DFT results

Q: What does PBEsol give for neutral Se on the Te site (SeTe) (site 3 of 3) in a sheet of BiSb<sub>3</sub>Se<sub>3</sub>Te<sub>3</sub> (20-atom supercell) (remark: doubtful)?
A: The ionization potential is 5.10 eV.

Experiment gives Ni (Fm-3m) a volume of 10.94 Å³/atom (293 K, diffraction).
Q: What does MACE-MPA-0 (machine-learned potential) give for fcc nickel?
A: The V/N is 10.9 Å^3/atom.

Task: estimate the PBEsol result for FeAg3 [Pm-3m] (remark: not the ground state).
Answer: bulk modulus K 123 GPa

Task: estimate the r2SCAN+rVV10 result for a neutral Zr self-interstitial (Zr<sub>i</sub>) in ordered Hf<sub>0.75</sub>Zr<sub>0.25</sub>O<sub>2</sub> [P-4m2, no. 115] (48-atom supercell, referenced to the pure elements).
Answer: formation enthalpy 3.66 eV